Simulation summary

GW (G0W0@HSE06) run on C3H5NTe2 (P-1), at 2 GPa finished: calculated smallest valence-to-conduction band gap at the same k-point = 3.723 eV
HSEsol run on K3Na2Br5 (I4/mmm), on the lattice of K3In2Br5 finished: calculated smallest valence-to-conduction band gap at the same k-point = 4.909 eV
HSE06 hybrid DFT run on Ca3Cu2Zn2P4 (P-3m1) finished: calculated smallest valence-to-conduction band gap at the same k-point = 1.135 eV
sX-LDA run on monoclinic digallium triselenide, +5.4% shear strain between [100] and [010] finished: calculated smallest valence-to-conduction band gap at the same k-point = 1.732 eV [experiment: unstrained Ga2Se3 (β, Cc): band gap 1.98 eV (300 K, electrical)]
SG4 run on CdHg2ZnTe4 (I-4) (remark: doubtful: the gap is so narrow that the bands may be crossed or inverted) finished: calculated smallest valence-to-conduction band gap at the same k-point = 0.077 eV
M06-HF run on C18H10F3NO6S4 (P-1), at 3 GPa finished: calculated smallest valence-to-conduction band gap at the same k-point = 6.654 eV
SOGGA11 run on LaBiO4 (C2/c), +1% uniaxial strain along [010] finished: calculated smallest valence-to-conduction band gap at the same k-point = 1.823 eV
GW (G0W0@r2SCAN) run on Ba4Sr3MgSn4 (Pm) finished: calculated smallest valence-to-conduction band gap at the same k-point = 0.548 eV
HISS run on C4H5BrClN3 (P-1), at 1 GPa finished: calculated smallest valence-to-conduction band gap at the same k-point = 3.726 eV
HSE06+D3(BJ) run on C12H8AgN5O3 (C2), at 1 GPa finished: calculated smallest valence-to-conduction band gap at the same k-point = 3.199 eV, direction-averaged hole mass mh (harmonic mean) = 4.041 m0
HSE06 hybrid DFT run on Al7As3Bi4 (R3m), on the lattice of Al7As3Sb4 finished: calculated smallest valence-to-conduction band gap at the same k-point = 0.408 eV
GW (G0W0@r2SCAN) run on orthorhombic germanium monoselenide, +1.5% uniaxial strain along [010], other dimensions held finished: calculated smallest valence-to-conduction band gap at the same k-point = 1.517 eV [experiment: unstrained GeSe (orthorhombic layered, Pnma): smallest direct gap 1.21 eV (300 K, photoreflectance)]
SCAN+rVV10 run on Al8PAs5Sb2 (R3m), +1% biaxial strain in the (11-20) plane, other dimensions held finished: calculated smallest valence-to-conduction band gap at the same k-point = 0.936 eV
HSE06+D3(BJ) run on HfH2S2 (C2/m) finished: calculated smallest valence-to-conduction band gap at the same k-point = 3.052 eV
HSE06 hybrid DFT run on CsCu2P (I4_1/amd), at 1 GPa finished: calculated smallest valence-to-conduction band gap at the same k-point = 1.976 eV
GW (G0W0@r2SCAN) run on 6H-SiC (P63mc), started as P63mc finished: calculated smallest valence-to-conduction band gap at the same k-point = 4.299 eV [experiment: SiC (cubic, F-43m): smallest direct gap 6.0 eV (300 K)]